Simulation summary

HSE06 run on monoclinic ZrTi₄Ir [C2/m, #12] finished: density of states within about 0.2 eV of the Fermi level = 0.534 states/eV per atom
rev-vdW-DF2 run on trigonal In₄B₂N₅As [P3m1, #156] finished: volume = 13.9 Å³ per atom
HSE06 run on rhombohedral Ga₅NAs₃P [R3m, #160] (remark: doubtful: it includes the strain energy of another functional's geometry) finished: formation energy = -0.29 eV per atom
vdW-DF2 run on hexagonal MgAuP [P6₃/mmc, #194] finished: volume = 20.4 Å³ per atom
PBEsol run on NaSbS2 [C2/m], -1.5% biaxial strain in the (001) plane (remark: doubtful) finished: energy relative to the unstrained cell = 3.760 meV/atom
PBEsol run on rhombohedral Cd₂GaBiO₆ [R3, #146], in the Mg₂GaBiO₆ lattice finished: elastic constant C33 = 258.0 GPa, elastic constant C44 = 71.12 GPa, Poisson's ratio (Hill average) = 0.374, longitudinal speed of sound in a polycrystal = 6.102 km/s, transverse speed of sound in a polycrystal = 2.737 km/s, elastic Debye temperature = 413.2 K
PET-OMAD-S (machine-learned potential) run on rhombohedral CoPdSe₃ [R3c, #161] finished: bulk modulus = 112 GPa
PBEsol run on hexagonal NbCo₂ [P6₃/mmc, #194], -0.8% (0001) biaxial strain finished: volume = 12.1 Å³ per atom; vs measured: unstrained NbCo2 (Fd-3m): volume 12.95 Å³/atom (diffraction)